DFT results

B3LYP gives orthorhombic HgCdSBr (space group Cmmm) a unit-cell parameter a of 9.988 Å, a b-axis length of 18.195 Å and a unit-cell edge length c of 5.493 Å.

revPBE+D3 gives wurtzite gallium nitride (space group P6_3mc) an isotropic shear modulus of 104 GPa, a polycrystalline elastic modulus E of 261 GPa, an isotropic Poisson ratio ν of 0.260, an elastic stiffness c11 of 332 GPa, an elastic stiffness c12 of 123 GPa and an elastic stiffness c13 of 87.5 GPa. In experiments on it, the shear modulus is 118 GPa, the Young's modulus is 305 GPa (hexagonal, Voigt average of measured single-crystal stiffnesses), the Poisson's ratio is 0.23 (biaxial strain, survey of literature data, x-ray lattice strain), the C11 is 390 GPa (single crystal, 300 K), the C12 is 145 GPa (wurtzite, single crystal, bulk) and the C13 is 106 GPa (wurtzite).